Computed values

When CdHgSeTe (P3m1) is calculated with PBE+D3(BJ), the E_form is -0.29 eV atom⁻¹.
We ran PBE+D3(BJ) on Sn4SSe7 (P3m1) and found that its E_form is -0.19 eV atom⁻¹.
When HfNbO4 (Pc) is calculated with MACE-MPA-0 (machine-learned potential), the E_form is -3.09 eV atom⁻¹.
When TaO2 (P63/mmc) is calculated with PBE+D3(BJ), the E_form is -2.28 eV atom⁻¹.
We ran PBE on AgNaSe (Pnma) and found that its E_form is -0.63 eV atom⁻¹.
We ran PBE+D3(BJ) on LiBr (lithium bromide) (P63/mmc) and found that its E_form is -1.82 eV atom⁻¹. In experiments on LiBr (Fm-3m), the formation enthalpy is -348.9 kJ/mol (298 K).
When 2H-zinc selenide is calculated with r2SCAN (remark: doubtful: it includes the strain energy of another functional's geometry), the E_form is -0.85 eV atom⁻¹. Experiment gives ZnSe (F-43m) a formation enthalpy of -170 kJ/mol (give or take 0.022, at room temperature, by oxide-melt solution calorimetry).
When In5Ga3Se5S3 (Pm) is calculated with SevenNet-0+D3(BJ) (machine-learned potential), the E_form is -0.56 eV atom⁻¹.
We ran PBE on YAl3Ga2N6 (P3m1) and found that its E_form is -0.72 eV atom⁻¹.
We ran PBE on MgTiCo6C2 (P4/mmm) (remark: doubtful: it includes the strain energy of another functional's geometry) and found that its E_form is -0.20 eV atom⁻¹.
When SnMoS2Se2 (Cm) is calculated with MACE-MPA-0 (machine-learned potential) (remark: doubtful: it includes the strain energy of another functional's geometry), the E_form is -0.34 eV atom⁻¹.
When AuBi3 (P4/mmm) is calculated with PBEsol, the E_form is 0.15 eV atom⁻¹.
When SnGeSi2O8 (Imm2) is calculated with r2SCAN+D3(BJ) (remark: doubtful: it includes the strain energy of another functional's geometry), the E_form is -2.36 eV atom⁻¹.
We ran PBEsol on LuAl3O6 (R3) and found that its E_form is -3.25 eV atom⁻¹.
We ran PBEsol on YSc3AlInN6 (Pmm2) and found that its E_form is -1.42 eV atom⁻¹.
We ran rVV10 on GeTi3C3Sn (P3m1) and found that its E_form is -0.05 eV atom⁻¹.